DFT results

* WRe<sub>3</sub>B<sub>8</sub> in Imm2, orthorhombic, +2.4% biaxial strain in the (001) plane: PBEsol theoretical band gap 0.00 eV
* LiNi<sub>2</sub>AlO<sub>4</sub> in P4/nmm, tetragonal: PBE+U volume 11.1 Å³ per atom
* TiW<sub>4</sub> in Fmmm, orthorhombic: PBEsol average DOS within approximately ±0.2 eV of the Fermi level 0.681 states/eV per atom, free-carrier plasma energy averaged over all directions 6.514 eV, direction-averaged resistivity scaling figure of merit (ρ<sub>0λ</sub>) 8.156 10⁻¹⁶ Ω m²
* ordered MoSe<sub>1.5</sub>Te<sub>0.5</sub> in P-3m1, trigonal, P-3m1 order with 6% unlike pairs: LDA (remark: doubtful: it includes the strain energy of another functional's geometry) relative energy vs. the P3m1 ordering with 6% heteroatomic pairs 1.877 meV/atom
* W<sub>3</sub>ReFe<sub>8</sub> in P3m1, trigonal: SevenNet-0 (machine-learned potential) C<sub>44</sub> 54.63 GPa
* ordered Ba<sub>0.5</sub>Ca<sub>0.5</sub>ZrO<sub>3</sub> in Imm2, orthorhombic: PBE theoretical minimum direct band gap 3.715 eV
* ordered Ga<sub>0.25</sub>Al<sub>0.75</sub>N in P3m1, trigonal: r²SCAN theoretical band gap 3.85 eV [experimental value: Ga0.25Al0.75N (alloy, wurtzite, P63mc): band gap 5.25 eV (film, 300 K, deep-UV photoluminescence)]
* Mo6C5 in C2/m: LDA average DOS within approximately ±0.4 eV of the Fermi level 0.455 states/eV per atom